DFT results

AgVS2 (C2/m) by GGA-PBE → DOS near EF (about ±0.4 eV) 0.453 states/eV per atom
β-Fe₂PO₅, 5 GPa by r²SCAN → DOS near EF (about ±0.4 eV) 0.138 states/eV per atom, largest single-site spin moment (m_max) 3.889 Bohr magnetons [experiment: Fe2PO5 (Pnma) at ambient pressure: ordered moment = 4.22 μB (for Fe, the larger of two iron sites, at 12.1 K)]
CsFe₂Se₃ (Cmcm, orthorhombic) by GGA-PBE (remark: not the ground state; doubtful) → DOS near EF (about ±0.4 eV) 0.670 states/eV per atom
Nb₂MoN₃ (P-6m2, hexagonal), +3% uniaxial strain parallel to [1-100] by GGA-PBEsol → DOS near EF (about ±0.4 eV) 0.375 states/eV per atom, E_strain 13.36 meV/atom, uniaxial stress σ (positive in tension) 13.82 GPa
La₂NiAl₈ (P4/mmm, tetragonal) by r2SCAN+rVV10 → DOS near EF (about ±0.4 eV) 0.354 states/eV per atom
ordered Zr₁.₅Ti₀.₅N (Imma, orthorhombic), Ima2-ordered by GGA-PBE → DOS near EF (about ±0.4 eV) 0.532 states/eV per atom, E − E(Amm2 ordering) 5.084 meV/atom
cubic CuRh₂O₄, 6 GPa by GGA-PBEsol (remark: doubtful: the average over energy may be far from the value at the Fermi level itself, and can even change the other way) → DOS near EF (about ±0.4 eV) 0.638 states/eV per atom, degree of spin polarisation around EF -26.23 %
TaW₂N₃ (P-62c, hexagonal), +1.2% (0001) biaxial strain by GGA-PBE → DOS near EF (about ±0.4 eV) 0.474 states/eV per atom, E_strain 6.256 meV/atom, mean biaxial stress (tension positive) 8.118 GPa
TaNb₂N₃ (P2₁/m, monoclinic), -2% uniaxial strain parallel to [001] by r²SCAN → DOS near EF (about ±0.4 eV) 0.396 states/eV per atom, E_strain 0.820 meV/atom, uniaxial stress σ (positive in tension) -1.047 GPa
ordered Hf₀.₅Zr₀.₅N (C2/m, monoclinic), C2/m-ordered by LAK → DOS near EF (about ±0.4 eV) 0.298 states/eV per atom
TaVN2 (P3m1) by SCAN → DOS near EF (about ±0.4 eV) 0.542 states/eV per atom
NbSn₂ (Fddd, orthorhombic) by GGA-PBEsol → DOS near EF (about ±0.4 eV) 0.525 states/eV per atom